DFT results

When the Ti-Mo-Al compound Ti3MoAl2 in P-3m1, #164 is calculated with DFT-PBE, the mean atomic volume is 16 Å^3/atom.
When CaTiN2 in P21/c is calculated with DFT-PBE, the mean atomic volume is 15 Å^3/atom. As measured, CaTiN2 (Pmmn) has a volume of 13.41 Å³/atom (293 K, diffraction).
When AgFeO3 in R-3c is calculated with DFT-r2SCAN, the mean atomic volume is 10 Å^3/atom.
We ran DFT-r2SCAN on the Ta-Os compound Ta2Os in I4/mmm, #139 and found that its mean atomic volume is 17 Å^3/atom.
When KCaF3 in P4/mmm is calculated with DFT-r2SCAN, the mean atomic volume is 16 Å^3/atom.
When Hf3GeN in Cmcm, #63 is calculated with DFT-r2SCAN, the mean atomic volume is 16 Å^3/atom.
When the Nb-Mn compound Nb3Mn in Pm-3n, #223 is calculated with DFT-PBE, the mean atomic volume is 17 Å^3/atom.
When vacancy-ordered double perovskite cesium hexachlorostannate in Fm-3m, #225 is calculated with DFT-PBE, the mean atomic volume is 35 Å^3/atom. In the lab, it shows a volume of 30.97 Å³/atom (diffraction).
We ran DFT-r2SCAN on YPd2B2 in C2/c and found that its mean atomic volume is 14 Å^3/atom.
When the Pa-Rh-Zn compound PaRhZn in P63/mmc, #194 is calculated with DFT-r2SCAN, the mean atomic volume is 18 Å^3/atom.
We ran DFT-r2SCAN on PbGeS3 in P21/c, #14 and found that its mean atomic volume is 27 Å^3/atom.
We ran r²SCAN+rVV10 on K2Na4O3 in P-3m1 and found that its mean atomic volume is 17 Å^3/atom.
When the Nd-Pt-Bi compound Nd3Pt3Bi4 in R3m, #160 is calculated with DFT-r2SCAN, the mean atomic volume is 28 Å^3/atom.
When the Li-Ga-Sn compound LiGaSn2 in I41/amd, #141 is calculated with DFT-r2SCAN, the mean atomic volume is 25 Å^3/atom.
When NaF2(BF4) in C2/m, #12 is calculated with DFT-r2SCAN, the mean atomic volume is 13 Å^3/atom.
When Mn4O(CN2)3 in C2 is calculated with DFT-r2SCAN, the mean atomic volume is 11 Å^3/atom.
We ran DFT-PBE on HfOsGe (hafnium osmium germanide) in Pnma, #62 and found that its mean atomic volume is 17 Å^3/atom.
We ran r²SCAN+rVV10 on Li3Ag3Sb2S6 in P1, #1 and found that its mean atomic volume is 21 Å^3/atom.
We ran r²SCAN+U on NaPt2CrO6 in P63/mcm and found that its mean atomic volume is 14 Å^3/atom.
When TlU2O6 (thallium uranium oxide) in Fm-3m, #225 is calculated with DFT-r2SCAN, the mean atomic volume is 17 Å^3/atom.
We ran DFT-r2SCAN on TiCrAs2 (titanium chromium arsenide) in P-3m1, #164 and found that its mean atomic volume is 17 Å^3/atom.
We ran r²SCAN+rVV10 on Rb2ThF6 (rubidium thorium fluoride) in P-62m, #189 and found that its mean atomic volume is 17 Å^3/atom. Measurements on Rb2ThF6 (P-62m) find a volume of 17.29 Å³/atom (diffraction).
We ran r²SCAN+U on FeThI5Br in P1 and found that its mean atomic volume is 42 Å^3/atom.
We ran DFT-r2SCAN on the La-Cu-Ga compound La2Cu9Ga8 in R-3m, #166 and found that its mean atomic volume is 15 Å^3/atom.
We ran DFT-r2SCAN on Na2Ag4SeS2 in P3m1 and found that its mean atomic volume is 22 Å^3/atom.
When KTlMnO4 (potassium thallium manganese oxide) in P-3m1, #164 is calculated with DFT-r2SCAN, the mean atomic volume is 17 Å^3/atom.
We ran DFT-PBE on Sr2MgSb2 (strontium magnesium antimonide) in Cmc21, #36 and found that its mean atomic volume is 35 Å^3/atom.
When ZrH (zirconium monohydride) in Pm-3, #200 is calculated with DFT-PBEsol, the mean atomic volume is 12 Å^3/atom. In the lab, ZrH (P42/mmc) shows a volume of 13.01 Å³/atom (diffraction).
When CrAlP2 in I-42d is calculated with DFT-PBE, the mean atomic volume is 20 Å^3/atom.
We ran DFT-PBE on Li4BeO3 (lithium beryllium oxide) in P-1, #2 and found that its mean atomic volume is 8 Å^3/atom.
We ran DFT-r2SCAN on Mn4Co8InGe3 (manganese cobalt indium germanide) in Pm-3m, #221 and found that its mean atomic volume is 12 Å^3/atom.
When ThAu2Al2 in P4/nmm is calculated with DFT-r2SCAN, the mean atomic volume is 20 Å^3/atom.